DFT results

At the HSE level, a (112̄0) slab of Mg₂Pd₃Sb (P3̄m1, No. 164) (9.1 Å film) shows a density of states within about 0.2 eV of the Fermi energy of 0.281 states/eV per atom. At the GGA-PBEsol level, Br_O in beta-BeO (1 in 32) shows a substitution energy E_sub of 10.9 eV. According to r2SCAN+rVV10, Y₇Ni₂Se₂ (Imm2, No. 44) has a density of states within about 0.4 eV of the Fermi energy of 0.806 states/eV per atom. According to LDA, ScAg₈ (I4/mmm, No. 139) has a density of states within about 0.2 eV of the Fermi energy of 0.465 states/eV per atom. At the HSE level, Pb_Hg in stannite Cu₂HgSiTe₄ (1 in 4) shows a computed HOMO-LUMO energy gap ΔE_HL of 0.000 eV. At the r2SCAN+SOC level, a (0 1 0) slab of Pd₄BiAs₃ (Imm2, No. 44) (12.0 Å film) shows a density of states within about 0.2 eV of the Fermi energy of 0.516 states/eV per atom. According to r2SCAN+D3(BJ), ZrS₃ (P2₁/m, No. 11) has an average volume per atom of 21 Å³ per atom. At the HSE level, P_N (site 4 of 5) in Nb₄V₂CN₅ (P3m1, No. 156) (1 in 20) shows a density of states within about 0.4 eV of the Fermi energy of 0.247 states/eV per atom. At the HSE level, a (100) film of SrPdAl₃ (about 13 Å thick, with Ga for the outermost Al) shows an E_vac − E_F of 3.8 eV. According to GGA-PBEsol, the (110) surface of KNaPdSe2 (Cmc21) (7.1 Å film) has an avg. NN distance r_NN of 2.646 angstrom, a film thickness (nucleus to nucleus) of 6.220 angstrom and a closest atom–atom distance of 2.362 angstrom. According to LDA, a neutral Ti vacancy (site 2 of 2) in Ti4ZnInO2 (P-6m2) (32-atom cell) has a density of states within about 0.4 eV of the Fermi energy of 0.636 states/eV per atom. According to GGA-PBEsol, Hf5Mn4Fe (P4/mmm) has a lowest zone-centre optic mode frequency (negative when imaginary) of 43.33 cm^-1. At the vdW-DF2 level, Ir₂Cu₃Al₃ (P3m1, No. 156) shows a density of states within about 0.4 eV of the Fermi energy of 0.360 states/eV per atom. At the revTPSS level, Al₅P₂As₂Sb (R3m, No. 160) shows a computed bandgap energy of 0.3 eV. At the mBEEF level, a (0 1 0) slab of wolframite-type ScNbO₄ (17.0 Å film) shows a VBM depth below vacuum of 7.5 eV. At the GGA-PBEsol level, V_Ni× in PtNiGe (P4/nmm, No. 129) (24-atom cell) shows a density of states within about 0.4 eV of the Fermi energy of 0.239 states/eV per atom. According to HSE, Re substituting for Nb in ferroelectric LiNbO3 (R3c) (1 in 8) has a computed width of the largest electronic gap close to E_F of 1.974 eV, a computed HOMO-LUMO energy gap ΔE_HL of 1.171 eV, a total magnetic moment per cell of 2 μ_B and a maximum site-projected spin moment of 1.606 μ_B. In the lab, undoped LiNbO3 (ferroelectric, congruent, R3c) shows an optical gap of 3.94 eV (UV-VIS absorption). According to r²SCAN, MnAu₅Al (P4/mmm, No. 123) has a density of states within about 0.4 eV of the Fermi energy of 0.300 states/eV per atom and a maximum site-projected spin moment of 4.513 μ_B. According to r2SCAN+SOC, V_In× (4-fold site) in Ba₂ZnIn₃Ga₄ (P4̄m2, No. 115) (30-atom cell, from the pure elements) (remark: doubtful: it includes the strain energy of another functional's geometry) has a formation energy of 1.3 eV. According to HSE, the (010) surface of CsClF2 (Pnnm) (7.6 Å film) has a γ_surf of 0.1 J/m^2. According to HSE, a (010) film of Au₆Ag₅Sn (about 9 Å thick ({11-20} on the underlying hexagonal axes), with Cu for the outermost Ag) has a computed bandgap energy of 0.0 eV. At the MS0 level, Gaᵢ× in La₅Pd₂Ga (Fmmm, No. 69) (32-atom cell) shows a density of states within about 0.4 eV of the Fermi energy of 0.953 states/eV per atom. According to HSE, Bi_Rh in MgRhF₆ (R3̄, No. 148) (1 in 4) (remark: doubtful: it includes the strain energy of another functional's geometry) has a substitution energy E_sub of -1.4 eV. At the HSE level, a (112̄0) slab of AgSn₂Sb (R3̄m, No. 166) (4.2 Å film) shows an E_vac − E_F of 4.5 eV. According to SOGGA, Tl substituting for Hg in Cu2HgGeSe2Te2 (C2) (1 in 4) (remark: doubtful: it includes the strain energy of another functional's geometry) has a substitution energy E_sub of 0.4 eV. According to GGA-PBEsol, a (0 1 0) slab of Ba₂BiNbO₆ (C2/m, No. 12) (6.0 Å film) has a VBM depth below vacuum of 5.4 eV. According to r²SCAN, a (1 0 0) slab of ZrTiSn (I4/mmm, No. 139) (4.0 Å film) (remark: doubtful) has a maximum site-projected spin moment of 1.128 μ_B. At the MACE-MPA-0 (machine-learned potential) level, HfCrP (P6̄2m, No. 189) shows a bulk elastic modulus of 194 GPa. At the r²SCAN level, Ag_Sc× (next to 7 Ag, 1 Cu and 6 Sc) in Sc₆Ag₅Cu (Immm, No. 71) (24-atom cell) shows a density of states within about 0.4 eV of the Fermi energy of 0.742 states/eV per atom. At the LDA level, Ti₂TaB₆ (P3̄1m, No. 162) shows a density of states within about 0.4 eV of the Fermi energy of 0.225 states/eV per atom. At the v2-sregTM level, La₂MnPd₃Sb₄ (C222, No. 21) (remark: not the ground state) shows a density of states within about 0.4 eV of the Fermi energy of 0.517 states/eV per atom, a spin polarization near the Fermi level of -27.82 % and a maximum site-projected spin moment of 3.621 μ_B. According to r2SCAN-L, Pb substituting for Al in Nb2CuAl3 (R-3m) (1 in 12) (remark: doubtful: it includes the strain energy of another functional's geometry) has a substitution energy E_sub of 2.9 eV.